Simulation summary

| formula | symmetry | case | functional | remark | result | experiment |
|---|---|---|---|---|---|---|
| tantalum disulphide | - | nanosheet, ε_biax = +4% in plane | DFT-PBEsol | without LO-TO splitting | highest zone-center phonon frequency 383 cm-1 | - |
| TaW₃Mo₃ | Cm, no. 8 | - | DFT-PBE | - | density of states within about 0.2 eV of the Fermi level 0.451 states/eV per atom | - |
| Al₂O₂Se | I4/mmm, no. 139 | - | MACE-MPA-0 (machine-learned potential) | without LO-TO splitting | highest zone-center phonon frequency 655 cm-1 | - |
| Pt₂Ge₃ | Pnma, no. 62 | under uniaxial strain of +2.4% in the [001] direction, other dimensions fixed | DFT-PBEsol | - | density of states within about 0.4 eV of the Fermi level 0.269 states/eV per atom; energy relative to the unstrained cell 7.340 meV/atom; uniaxial stress, positive in tension 5.745 GPa | - |
| ordered Mg₀.₅Zn₀.₅O | P4̄m2, no. 115 | +2% biaxial (001) strain at constant perpendicular cell length | GW (G₀W₀@PBE) | - | calculated smallest direct gap 3.396 eV | Mg0.5Zn0.5O (alloy, P63mc): band gap 4.5 eV (film) |
| Na3InF6 | Fm-3m | - | SCAN | - | calculated band gap 5.63 eV | - |
| ordered HfS₁.₂Se₀.₈ | Cm, no. 8 | - | PBE+D3(BJ) | - | hole mass (harmonic mean over directions) 0.550 m_e | - |
| Pt₂NiCu₃ | P3̄m1, no. 164 | +2% (0001) biaxial strain | DFT (r2SCAN) | - | calculated band gap 0.00 eV | - |
| AgRu₃ | Pm3̄m, no. 221 | at the lattice parameters of Ru₃Rh | PW91 | - | net magnetic moment 0.30 μB/atom | - |
| IrCu | P6̄m2, no. 187 | under uniaxial strain of -2.25% in the [11̄00] direction, other dimensions fixed | DFT-PBEsol | - | density of states within about 0.2 eV of the Fermi level 1.134 states/eV per atom; mean Fermi velocity 3.154 10⁵ m/s; energy relative to the unstrained cell 10.30 meV/atom; uniaxial stress, positive in tension -11.59 GPa | - |
| PbZnS₂ | R3̄m, no. 166 | - | PET-MAD-S 1.6 (machine-learned potential) | - | elastic constant C44 29.50 GPa; Poisson's ratio (Hill average) 0.363; longitudinal speed of sound in a polycrystal 3.964 km/s; transverse speed of sound in a polycrystal 1.837 km/s; elastic Debye temperature 223.4 K | - |
| MgAl2SiO6 | P-6m2 | at 3 GPa | HSE06@PBE | - | calculated band gap 3.32 eV | - |
| ZnSn₂GeO₄ | Cm, no. 8 | +1.2% (100) biaxial strain | HSE06@PBE | - | calculated smallest direct gap 2.610 eV | - |
| ordered In₀.₅Ga₀.₅N | P4̄m2, no. 115 | -0.5% (001) biaxial strain | GW (G₀W₀@PBE) | - | calculated band gap 0.90 eV | In0.5Ga0.5N (alloy, wurtzite, P63mc): band gap 1.75 eV (film, 295 K, optical absorption) |
| Pb₈Cd₂S₅Te₅ | Cm, no. 8 | uniaxial strain ε = -1% along [100] | SevenNet-0 (machine-learned potential) | - | energy relative to the unstrained cell 0.391 meV/atom; uniaxial stress, positive in tension -0.406 GPa | - |
| ordered KCl₀.₅Br₀.₅ | R3̄m, no. 166 | - | DFT (r2SCAN) | - | calculated band gap 5.22 eV | - |
| BaPbZr₂O₆ | Amm2, no. 38 | - | MACE-MPA-0 (machine-learned potential) | - | lowest optical phonon at the zone centre (negative if imaginary) -37.03 cm⁻¹ | - |
| Mo4SSe7 | Cm | - | r2SCAN+rVV10 | - | calculated smallest direct gap 1.349 eV | - |
| lanthanum(III) fluoride | Pnma, no. 62 | - | PET-OMat-S (machine-learned potential) | - | volume 14.6 Å³/atom | LaF3 (P-3c1): volume 13.80 Å³/atom (diffraction) |
| Sc₂CuSiN₄ | P6̄m2, no. 187 | - | DFT-PBEsol | - | density of states within about 0.2 eV of the Fermi level 0.472 states/eV per atom | - |
| SnGe₃Si₂N₈ | Pm, no. 6 | -0.5% (001) biaxial strain | DFT-PBE | - | longest distance from N to its first shell of neighbours 2.025 Å; strain normal to the (001) plane 0.301 % | - |
| Zn₄GeSiO₈ | I4̄, no. 82 | uniaxial strain ε = +1.5% along [100] | rigid-ion Morse (force field) | - | energy relative to the unstrained cell 0.530 meV/atom; uniaxial stress, positive in tension 0.974 GPa | - |
| CdBiO₂Cl | P2₁/m, no. 11 | uniaxial strain ε = +0.5% along [001] | PBE+D3(BJ) | - | energy relative to the unstrained cell 0.083 meV/atom; uniaxial stress, positive in tension 0.309 GPa | - |
| YPt₂Sb₂ | I4/mmm, no. 139 | - | DFT-PBE | - | mean distance to the nearest neighbour 2.815 Å; lattice constant a 4.805 Å; lattice constant c 10.07 Å; mean distance from the Sb site to its 5 nearest neighbours 2.679 Å | - |
| ordered Sn₀.₂₅Si₀.₇₅O₂ | Fmm2, no. 42 | - | DFT-PBE | doubtful: it includes the strain energy of another functional's geometry | formation energy -2.38 eV/atom | - |
| LaYAl₂O₆ | P3̄m1, no. 164 | - | DFT-PBEsol | - | volume 12.5 Å³/atom | - |
| Zn₃SSeTe | P3m1, no. 156 | -1% (0001) biaxial strain | MACE-MPA-0 (machine-learned potential) | - | energy relative to the unstrained cell 1.588 meV/atom; mean in-plane stress, positive in tension -1.053 GPa | - |
| lanthanum iron oxide | Pm3̄m, no. 221 | - | PBE+U | - | net magnetic moment 1.00 μB/atom | LaFeO3 (orthorhombic perovskite, Pnma): saturation moment per atom 0.0088 μB (single crystal, in a saturating field, weak ferromagnetic moment of canted antiferromagnet) |
| In₂GaNSb₂ | P3m1, no. 156 | - | PET-MAD-S 1.6 (machine-learned potential) | - | lowest optical phonon at the zone centre (negative if imaginary) 36.47 cm⁻¹ | - |
| AgAl3 | P4/mmm | - | SCAN | - | density of states within about 0.2 eV of the Fermi level 0.306 states/eV per atom | - |
| W2IrPt | Pmm2 | -0.75% biaxial strain in the (100) plane | PET-MAD-S 1.6 (machine-learned potential) | - | energy relative to the unstrained cell 3.016 meV/atom; mean in-plane stress, positive in tension -4.403 GPa | - |
| 8H-carborundum | - | +0.8% (0001) biaxial strain | DFT-PBE | - | hole mass (harmonic mean over directions) 0.612 m_e; energy relative to the unstrained cell 1.934 meV/atom; mean in-plane stress, positive in tension 4.466 GPa | unstrained SiC (α, hexagonal, P63mc): hole mass 1 m_e |